r2SCAN predicts that tetragonal NaLaVO4 (space group P4/nmm) (uniaxial [001] strain of -0.75%) (remark: not the ground state; without LO-TO splitting) has a top zone-centre optical mode of 963 cm⁻¹. PBEsol predicts that hexagonal V4GeSiN2 (space group P-6m2) (remark: without LO-TO splitting) has a top zone-centre optical mode of 617 cm⁻¹. PET-OMAD-S+D3(BJ) (machine-learned potential) predicts that rhombohedral KLaIn2I6 (space group R3) (remark: doubtful: it relaxed to a cell whose proportions differ from the given one's by over 8%; without LO-TO splitting) has a top zone-centre optical mode of 130 cm⁻¹. PBEsol gives InAl2NP2 (space group I-4m2) (+1.5% shear strain between [100] and [001]) (remark: without LO-TO splitting) a top zone-centre optical mode of 484 cm⁻¹. PBEsol gives monoclinic K3NaN4Cl2 (space group Cm) (remark: without LO-TO splitting) a top zone-centre optical mode of 1892 cm⁻¹. vdW-DF3-opt1 gives WO3 (space group P4/nmm) (remark: without LO-TO splitting) a top zone-centre optical mode of 1037 cm⁻¹. HSE06 predicts that cubic TiPtCuIn (space group F-43m) (same cell size and shape as TiNiCuIn) (remark: without LO-TO splitting) has a top zone-centre optical mode of 253 cm⁻¹. PBEsol gives tetragonal V2CuSi (space group P4/mmm) (remark: without LO-TO splitting) a top zone-centre optical mode of 354 cm⁻¹. MACE-MPA-0 (machine-learned potential) predicts that HfGeO4 (space group C2221) (remark: without LO-TO splitting) has a top zone-centre optical mode of 913 cm⁻¹. PBEsol gives orthorhombic In3B2P3As2 (space group Imm2) (remark: without LO-TO splitting) a top zone-centre optical mode of 569 cm⁻¹. HSEsol predicts that Rh2In2Sn (space group P-3m1) (+3% biaxial strain in the (0001) plane) (remark: without LO-TO splitting) has a top zone-centre optical mode of 213 cm⁻¹. rVV10 gives ZrCl4 (space group I-42m) (at 2 GPa) (remark: without LO-TO splitting) a top zone-centre optical mode of 401 cm⁻¹. PET-MAD-S 1.6 (machine-learned potential) predicts that rhombohedral In5Ga2P3Sb4 (space group R3m) (remark: without LO-TO splitting) has a top zone-centre optical mode of 323 cm⁻¹. r²SCAN+D3(BJ)-ATM gives orthorhombic LaSe2 (space group Immm) (remark: without LO-TO splitting) a top zone-centre optical mode of 287 cm⁻¹. PBEsol predicts that ZrReSn2S8 (space group C2/m) (remark: without LO-TO splitting) has a top zone-centre optical mode of 356 cm⁻¹. HSE06 predicts that cubic NbC (+2.25% uniaxial deformation along [111], cell otherwise fixed) (remark: without LO-TO splitting) has a top zone-centre optical mode of 521 cm⁻¹. When unstrained NbC (Fm-3m) is measured, the zone-centre TO phonon is 17 THz (zone-centre optical mode, TO and LO not distinguished). SevenNet-l3i5 (machine-learned potential) gives orthorhombic TiCuAl4 (space group Cmmm) (remark: without LO-TO splitting) a top zone-centre optical mode of 406 cm⁻¹. PBEsol gives AgTaCu2 (space group P-6m2) (remark: without LO-TO splitting) a top zone-centre optical mode of 219 cm⁻¹. HSE06 gives tetragonal FeSi2 (-2.4% biaxial (001) strain at constant perpendicular cell length) (remark: without LO-TO splitting) a top zone-centre optical mode of 601 cm⁻¹. r2SCAN predicts that trigonal Na6OPo2 (space group P-3m1) (remark: without LO-TO splitting) has a top zone-centre optical mode of 365 cm⁻¹. PBEsol predicts that monoclinic Cd2Pb2BiAs3 (space group C2) (remark: without LO-TO splitting) has a top zone-centre optical mode of 196 cm⁻¹. PET-MAD-S 1.6 (machine-learned potential) predicts that trigonal BaSi2 (space group P-3m1) (+1.8% shear strain between [0001] and [1-100]) (remark: without LO-TO splitting) has a top zone-centre optical mode of 411 cm⁻¹. Measurements on BaSi2 (orthorhombic, Pnma) find a highest zone-centre phonon of 486 cm⁻¹ (film, Raman microscopy). HSE06 gives ScIrGa2 (space group Cmcm) (at 4.5 GPa) (remark: without LO-TO splitting) a top zone-centre optical mode of 247 cm⁻¹. PET-OMAD-S+D3(BJ) (machine-learned potential) gives orthorhombic N3Cl (space group Cmc2_1) (at 8 GPa) (remark: without LO-TO splitting) a top zone-centre optical mode of 2224 cm⁻¹. PBEsol gives rhombohedral LiSnAs (space group R-3m) (-3% (10-10) biaxial strain) (remark: without LO-TO splitting) a top zone-centre optical mode of 360 cm⁻¹. MACE-MPA-0 (machine-learned potential) gives monoclinic Zn2Cd2SeTe3 (space group C2) (same cell size and shape as Zn2Cd2STe3) (remark: without LO-TO splitting) a top zone-centre optical mode of 199 cm⁻¹. PET-OMat-S (machine-learned potential) gives orthorhombic Sc2ZrGa (space group Pmmm) (remark: without LO-TO splitting) a top zone-centre optical mode of 217 cm⁻¹. PET-MAD-S 1.6 (machine-learned potential) gives trigonal NaCaYF6 (space group P3) (remark: without LO-TO splitting) a top zone-centre optical mode of 434 cm⁻¹. MACE-MPA-0 (machine-learned potential) gives trigonal NaSrTlCl6 (space group P312) (remark: without LO-TO splitting) a top zone-centre optical mode of 225 cm⁻¹. PBEsol gives trigonal Cd2Mg2SeTe3 (space group P3m1) (+3% [1-100]/[11-20] shear strain) (remark: without LO-TO splitting) a top zone-centre optical mode of 269 cm⁻¹. PBEsol gives triclinic Be2ScWS3O3 (space group P1) (remark: without LO-TO splitting) a top zone-centre optical mode of 795 cm⁻¹. rigid-ion Morse (force field) gives orthorhombic Sr2SnO4 (space group Cmce) (at 2.5 GPa) (remark: doubtful; without LO-TO splitting) a top zone-centre optical mode of 900 cm⁻¹.